Calculated properties

## LiPrTe (I4/mmm)
r2SCAN+rVV10 results
volume: 25.8 Å^3/atom

## orthorhombic CaO$_{6}$Sn$_{2}$Sr (Pmc2$_{1}$, #26)
HSE06 results
magnetic moment: 0.00 μB/atom

## InAl2BiSb2 (I-4m2), start: r²SCAN
G0W0 from r2SCAN results
lowest direct r2SCAN+G0W0 bandgap: 1.02 eV
minimum direct gap minus fundamental gap from G0W0 on top of r2SCAN: 0.00 eV

## BeTe (P63mc)
perturbation theory (r2SCAN) results
ion-clamped dielectric constant passed to AMSET: 6.9

## tetragonal As$_{2}$Fe$_{2}$Mg$_{2}$Ni$_{2}$S$_{2}$Sb$_{3}$Sr$_{2}$Ta$_{3}$ (I-4m2, #119)
r2SCAN results
volume: 19.9 Å^3/atom

## cubic BaBi$_{2}$CsO$_{6}$ (Fm-3m, #225)
r2SCAN+rVV10 results
volume: 16.0 Å^3/atom

## tetragonal Hf$_{3}$ReRh$_{2}$ (P4/mmm, #123)
r2SCAN results
formation energy per atom: -0.82 eV per atom

## tetragonal Co$_{3}$Mn (P4/mmm, #123)
r2SCAN results
density: 8.35 g/cm^3
E$_{compound}$ − E$_{competing}$ phases: -12 meV per atom
energy of cohesion: 4.48 eV per atom
density of states at the Fermi level: 0.47 per eV per atom

## orthorhombic AgBa$_{2}$BiO$_{12}$Ti$_{4}$ (Amm2, #38)
r2SCANh results
electronic part of the relative permittivity (ε$_{el}$): 5.09
min. optical phonon freq. (Γ point): 59 cm⁻¹
top of the phonon spectrum at Γ with the LO–TO correction applied: 843 cm⁻¹

## monoclinic GeRh$_{8}$Si$_{2}$Zn (Pm, #6), spin-orbit: if heavy
phonons alone in r2SCAN, at 300 K results
phonon contribution to the electrical resistivity at 300 K: 56.39 μΩ·cm
electronic mean free path ℓ at T = 300 K: 3.7 nm

## Li2In3AlGe2Sb2 (C2)
Meep, on r2SCAN with the gap of HSE06 results
extinction ratio of the wire-grid polariser at a wavelength of 365 nm: 52.4 dB
wire-grid polarizer transmittance at 365 nm: 57 %

## (11-20)-oriented rhombohedral Bi$_{3}$InPb$_{3}$Te$_{8}$ surface (R-3m, #166)
r2SCAN+rVV10 results
surface energy: 0.32 J m-2

## orthorhombic Ba$_{5}$In$_{4}$Sb$_{6}$ (Pmmn, #59)
r2SCAN+rVV10 results
remark: without LO-TO splitting
top zone-centre optical mode: 184 cm⁻¹

## tetragonal K$_{2}$MoO$_{6}$Ti (I4mm, #107)
r2SCAN results
density: 4.22 g/cm^3
E$_{compound}$ − E$_{competing}$ phases: 62 meV per atom
energy of cohesion: 5.44 eV per atom

## triclinic GeHfNbO$_{16}$SmZr$_{4}$ (P1, #1)
r2SCAN results
density: 6.72 g/cm^3
E$_{compound}$ − E$_{competing}$ phases: 33 meV per atom

## triclinic CuS$_{3}$TmZn (P-1, #2)
r2SCAN+rVV10 results
aa component of the lattice thermal conductivity tensor at 300 K (BTE with r2SCAN force constants): 1.37 W m-1 K-1
b-axis κ$_{l}$ at T = 300 K obtained by solving the BTE with the r²SCAN functional: 1.47 W m-1 K-1
phonon thermal conductivity along the c axis at 300 K from r2SCAN Boltzmann transport calculations: 1.49 W m-1 K-1
κ-weighted median phonon MFP (r2SCAN, BTE, 300 K): 32.8 nm
isotropic average of the lattice thermal conductivity tensor at 300 K without isotopic disorder (phonon Boltzmann equation, r2SCAN meta-GGA): 1.48 W m-1 K-1
four-phonon contribution to the total scattering rate of heat-carrying phonons at 300 K (BTE, r2SCAN): 17.6 %

## Hg3Te2I2 (Cmm2)
r2SCAN+rVV10 results
magnetic moment: 0.00 μB/atom

## monoclinic Ca$_{2}$O$_{6}$RhV (P2$_{1}$/c, #14)
r2SCAN+U results
bulk modulus K: 196 GPa

## Cu2SCl (I-42d)
r2SCAN, from the optical spectrum results
ω$_{p}$,intra: 2.64 eV

## hexagonal O$_{3}$W (P6, #168)
r2SCAN results
formation energy per atom: -2.31 eV per atom
experiment: O3W (P21/c): formation enthalpy = -201.45 kcal/mol (298 K, yellow form)

## Zr5Ta2Nb5O5N15 (Cm)
r2SCAN results
density: 6.08 g/cm^3
E$_{compound}$ − E$_{competing}$ phases: 9 meV per atom
energy of cohesion: 6.93 eV per atom

## zincblende MgTe
r2SCAN results
density: 3.73 g/cm^3
E$_{compound}$ − E$_{competing}$ phases: -525 meV per atom
energy of cohesion: 3.05 eV per atom
experiment: MgTe (hexagonal, P63mc): density = 3.86 g/cm³; MgTe (phase not stated): cohesive energy = 132 kcal/mol, or 2.86 eV per atom (four-coordinate structure)

## tetragonal Al$_{12}$CdNi$_{3}$Zn$_{2}$ (I4$_{1}$/amd, #141)
r2SCAN results
volume: 16.5 Å^3/atom

## rutile O$_{2}$Sn
r2SCANh results
volume: 11.9 Å^3/atom
experiment: volume = 11.97 Å³/atom (diffraction)

## monoclinic B$_{17}$N$_{3}$O$_{21}$ (C2, #5)
HSE06 results
calculated direct band gap: 6.68 eV
density: 1.27 g/cm^3
E$_{compound}$ − E$_{competing}$ phases: 23 meV per atom

## hexagonal FNbO (P6$_{3}$mc, #186)
r2SCAN+rVV10 with independent particles and HSE06's gap results
polarization anisotropy of the absorption onset: 1.31 eV
ion-clamped dielectric constant within the independent-particle approximation (IPA): 8.35
photovoltaic efficiency limit for an absorber thickness of 500 nm: 24.9 %
optical absorption coefficient α at 589 nm: 24.73 per μm

## Ti2MoCu (P4/nmm)
r2SCAN results
density: 7.00 g/cm^3
E$_{compound}$ − E$_{competing}$ phases: 23 meV per atom
energy of cohesion: 4.84 eV per atom
density of states at the Fermi level: 0.90 per eV per atom

## trigonal Ca$_{3}$Cu$_{2}$P$_{4}$Zn$_{2}$ (P-3m1, #164), temperature: 300, bands: hse06, carriers: electrons, doping: 19
AMSET without the carriers' screening of phonons (r2SCAN's bands fitted to HSE06's, with spin-orbit coupling) results
thermoelectric power from AMSET for 10¹⁹ electrons/cm³ at 300 K: -322 μV K⁻¹

## WMo2Tc3Al (P4/nmm)
r2SCAN results
bulk modulus K: 265 GPa

## monoclinic AlHf$_{2}$NSi$_{2}$Zr$_{3}$ (C2/c, #15)
r2SCAN results
r2SCAN electron-phonon resistivity at 300 K in the lowest-resistivity direction: 85.25 μΩ·cm
resistivity ratio of the least conductive to the most conductive direction at the r2SCAN level: 1.67
Ziman resistivity ρ$_{e}$-ph at T = 77 K (r²SCAN): 16.12 μΩ·cm
phonon-limited (1/ρ)(dρ/dT) at T = 300 K from r2SCAN: 0.372 % per K
Drude relaxation time at 300 K (r2SCAN): 10.4 fs
r2SCAN plasma frequency: 2.11 eV

## SnGe7B24 (Cm), (10-1) surface
r2SCAN results
surface energy: 1.97 J m-2

## (0001)-oriented trigonal Bi$_{2}$Li$_{2}$Nb$_{2}$O$_{9}$ surface (P-3c1, #165)
r2SCAN results
surface energy: 0.04 J m-2